Pb3Hf2NbO9 [P4/mmm]; r²SCAN; density ρ 9.760 g/cm³; mean nearest-neighbour (NN) spacing 2.202 Å; lattice parameter a 4.100 Å; length of lattice vector c 12.30 Å; average Nb-site bond length (6 nearest neighbors) 2.032 Å
α-Si3N4 [P31c]; PBEsol; density ρ 3.159 g/cm³; mean nearest-neighbour (NN) spacing 1.732 Å; lattice parameter a 7.774 Å; length of lattice vector c 5.635 Å; average Si-site bond length (4 nearest neighbors) 1.740 Å [expt.: density = 3.2 g/cm³ (α, 300 K), a = 7.74, c = 5.61 Å (nierite (α), electron diffraction)]
PtPdGeSi [#8]; PBEsol; density ρ 10.88 g/cm³; mean nearest-neighbour (NN) spacing 2.464 Å; lattice parameter a 11.36 Å; length of lattice vector b 7.139 Å; length of lattice vector c 8.297 Å; lattice parameter β (conventional cell) 133.1 °
KAgBr2 [P-3m1]; PBE; density ρ 4.181 g/cm³; mean nearest-neighbour (NN) spacing 3.050 Å; lattice parameter a 4.359 Å; length of lattice vector c 7.405 Å; average Ag-site bond length (6 nearest neighbors) 2.968 Å
Ti3Sb [Pm-3n]; PBE; density ρ 6.198 g/cm³; mean nearest-neighbour (NN) spacing 2.687 Å; lattice parameter a 5.220 Å; average Ti-site bond length (14 nearest neighbors) 3.033 Å [expt.: a = 5.217 Å (A15)]
potassium trifluorocobaltate(II) [#123]; r²SCAN; density ρ 3.923 g/cm³; mean nearest-neighbour (NN) spacing 2.180 Å; smallest first-neighbour distance of potassium 2.842 Å; longest center-to-vertex distance in the K coordination polyhedron 2.857 Å [expt.: KCoF3 (cubic perovskite, Pm-3m): density = 3.821 g/cm³ (298 K, X-ray density)]
WSTe [#186]; PBE+D3(BJ); density ρ 9.364 g/cm³; mean nearest-neighbour (NN) spacing 2.520 Å; lattice parameter a 3.314 Å; length of lattice vector c 12.81 Å; average W-site bond length (6 nearest neighbors) 2.569 Å
zinc-blende ZnS [F-43m], +2.4% biaxial strain in the (001) plane; PBE; density ρ 3.934 g/cm³; mean nearest-neighbour (NN) spacing 2.374 Å; smallest first-neighbour distance of zinc 2.374 Å; longest center-to-vertex distance in the Zn coordination polyhedron 2.374 Å; lattice strain Δd/d$_{0}$ of the (001) planes -2.816 % [expt.: unstrained ZnS (sphalerite, F-43m): density = 4 g/cm³ (298 K)]
gallium monosulfide [#166]; PBE+D3(BJ); density ρ 3.930 g/cm³; mean nearest-neighbour (NN) spacing 2.343 Å; lattice parameter a 3.597 Å; length of lattice vector c 23.03 Å; shortest interatomic distance involving Ga 2.343 Å [expt.: a = 3.605, c = 23.45 Å (3-layer polytype, powder X-ray diffraction); GaS (hexagonal, P63/mmc): density = 3.75 g/cm³]
CuCo$_{2}$Ni [#139]; PBE; density ρ 8.926 g/cm³; mean nearest-neighbour (NN) spacing 2.462 Å; lattice parameter a 3.482 Å; length of lattice vector c 7.367 Å; average Cu-site bond length (12 nearest neighbors) 2.510 Å
ZnSnO2 [P4mm]; r2SCAN+rVV10; density ρ 5.406 g/cm³; mean nearest-neighbour (NN) spacing 2.050 Å; lattice parameter a 3.827 Å; length of lattice vector c 4.532 Å; average Zn-site bond length (4 nearest neighbors) 1.999 Å
α-ZrNCl [Pmmn]; PBE+D3(BJ); density ρ 3.984 g/cm³; mean nearest-neighbour (NN) spacing 2.296 Å; lattice parameter a 3.529 Å; length of lattice vector b 4.124 Å; length of lattice vector c 8.058 Å; average Cl-site bond length (2 nearest neighbors) 2.608 Å